Li₃NbO₄ (I4/mmm, no. 139), +1.5% biaxial (110) strain at constant perpendicular cell length by r2SCAN -> lowest optical phonon at the zone centre (negative if imaginary) -168.0 cm⁻¹, mean electronic relative permittivity 4.482, long-wavelength refractive index (mean over directions) 2.117
Sc₃Sb₂Se (Immm, no. 71), uniaxial [100] strain of -2.4% by PBEsol -> density of states within about 0.2 eV of the Fermi level 0.368 states/eV per atom, energy relative to the unstrained cell 3.626 meV/atom, uniaxial stress, positive in tension -2.162 GPa
L10 VRh by OFR2 -> volume 13.3 Å³/atom; vs experiment: volume = 13.58 Å³/atom (diffraction)
RhCoAl₂ (Fm3̄m, no. 225) by LDA -> density of states within about 0.2 eV of the Fermi level 0.379 states/eV per atom, mean Fermi velocity 3.996 10⁵ m/s, shear modulus (Hill average) 103.8 GPa, Young's modulus (Hill average) 268.0 GPa, elastic constant C11 312.7 GPa, elastic constant C12 164.8 GPa